Computed values

InS [P63/mmc, hexagonal], freestanding sheet, 4-layer-thick film
functional: LDA
ionization energy: 6.0 eV

zinc-blende ZnSe [F-43m], (110) surface, 10.0 Å film
functional: HSE06@PBE
ionization energy: 6.3 eV
experiment: ionisation energy 6.82 eV ((110) face, photothreshold)

Na3PS4, (001) film, about 14 Å thick (on the ordered crystal's own axes), with O for the outermost S
functional: WC
ionization energy: 4.8 eV

CaLi2SiO4 (100) [I-42m, tetragonal], 7.6 Å thin film
functional: r2SCAN
ionization energy: 7.2 eV

Zn3Cd2S3Te2 (11-20) [R3m, rhombohedral], 8.4 Å thin film
functional: PBE
ionization energy: 5.4 eV

MgGeN2 (11-20) [R3m, rhombohedral], 4.8 Å thin film
functional: r2SCAN
ionization energy: 5.3 eV

Si (111), 15.8 Å slab, dangling bonds saturated with H
functional: PBE
ionization energy: 4.8 eV

wurtzite AlN [P63mc], (10-10) surface, 10.8 Å film
functional: PBE+D3
ionization energy: 5.6 eV
experiment: AlN (P63mc): ionisation energy 9.5 eV (air-exposed epitaxial film, unchanged after sputter and anneal, synchrotron ARUPS)

β-Sn3N4 (0001) [P63/m, hexagonal], 5.2 Å thin film
functional: PBEsol
ionization energy: 5.7 eV
experiment: Sn3N4 (Fd-3m): ionisation energy 5.9 eV (film)

AgNaO (110) [F-43m, cubic], 6.0 Å thin film
functional: r2SCAN
ionization energy: 3.9 eV

6H-CdI2 [P-3m1, trigonal], freestanding sheet, 4-layer-thick film
functional: PBE+D3(BJ)
ionization energy: 6.2 eV

rutile TiO2 [P42/mnm], (100) surface, 13.8 Å film
functional: HSEsol
ionization energy: 8.7 eV
experiment: TiO2 (P42/mnm): ionisation energy 7.67 eV (single crystal, (110) face, UPS work function plus XPS valence-band edge)

Ge2S3Se, freestanding sheet
functional: PBE+D3
remark: doubtful
ionization energy: 6.0 eV

Te, (10-11)-oriented slab, thickness ≈ 10 Å, Se substituted for the outermost Te
functional: PBE
ionization energy: 5.0 eV

CdMg4O5 (010) [Immm, orthorhombic], 8.8 Å thin film
functional: HSE06
ionization energy: 6.0 eV

BiAsSe2Te [R3m, rhombohedral], freestanding sheet, 3-layer-thick film
functional: r2SCAN+D3(BJ)
remark: doubtful
ionization energy: 5.7 eV

Sn2Ge2Se5S3, sheet
functional: PBEsol
remark: doubtful
ionization energy: 6.0 eV

InBiSnTe4 [R3m, rhombohedral], freestanding sheet, 1 ML
functional: optB86b-vdW
remark: doubtful
ionization energy: 4.9 eV

InSb3Se3Te3, freestanding sheet
functional: PBE+D3
remark: doubtful
ionization energy: 5.3 eV

Ta2O5 [Pmmn], (010) surface, 13.0 Å film
functional: PBEsol
ionization energy: 5.6 eV

Bi3SbSeTe5 (010) [Cm, monoclinic], 8.6 Å thin film
functional: PBEsol
ionization energy: 4.8 eV

ZnMg5O6 (10-10) [P31m, trigonal], 14.9 Å thin film
functional: PBE
ionization energy: 5.5 eV

CeAgZnAs2 [P3m1], (11-20) surface, 6.5 Å film
functional: PBE
ionization energy: 3.6 eV

Pb2SSe (110) [P4/mmm, tetragonal], 12.2 Å thin film
functional: r2SCAN
ionization energy: 4.7 eV

InGaSe2 [P-3m1], sheet, 1 layer
functional: PBE0@PBE
remark: doubtful
ionization energy: 6.7 eV

In2SeS [R3m, rhombohedral], freestanding sheet, 1 ML
functional: RPBE+D3
remark: doubtful
ionization energy: 6.2 eV

AlIn2Sb2As (11-20) [P3m1, trigonal], 4.4 Å thin film
functional: HSE03
ionization energy: 5.3 eV

Mg2CaSb2 (0001) [P-3m1, trigonal], 7.5 Å thin film
functional: HSE06@PBE
ionization energy: 4.3 eV

Al3BN4, freestanding sheet
functional: r2SCAN+D4
ionization energy: 5.6 eV

ScInN2 (010) [Pna21, orthorhombic], 7.0 Å thin film
functional: RPBE
ionization energy: 4.0 eV

GeSi2N4 (010) [P21/m, monoclinic], 7.4 Å thin film
functional: HSE06@PBE
ionization energy: 6.7 eV

3R-WS2 [R3m, rhombohedral], freestanding sheet, 1 ML
functional: LDA
ionization energy: 5.8 eV
experiment: WS2 (R3m): ionisation energy 5.74 eV (film, 1 layer)